compound, symmetry, case, functional, average volume per atom [Å³ per atom], measured
MnCo2Zn4, R-3m, -, MACE-MPA-0 (machine-learned potential), 12.9, -
monoclinic Mg₂Zn₄TeSSe₄, "C2/m, No. 12", -, HSE06, 19.9, -
orthorhombic VPd, "Pmma, No. 51", uniaxial strain ∥ [100]: -0.75%, MACE-MPA-0 (machine-learned potential), 14.2, -
monoclinic Ir₂Cu₃, "C2/m, No. 12", -, HSE06, 13.0, -
orthorhombic V₅Si, "Cmmm, No. 65", -, PBEsol, 12.8, -
Lu10CuAu, I4/mmm, +1.2% uniaxial strain along [001], SOGGA, 25.2, -
scheelite LuVO₄, -, at 5 GPa, PBEsol, 10.9, "LuVO4 (I41/amd) at ambient pressure: volume 12.80 Å³/atom (298 K, diffraction)"
tetragonal MgAg₂SiS₄, "I-4, No. 82", -, LDA, 20.5, -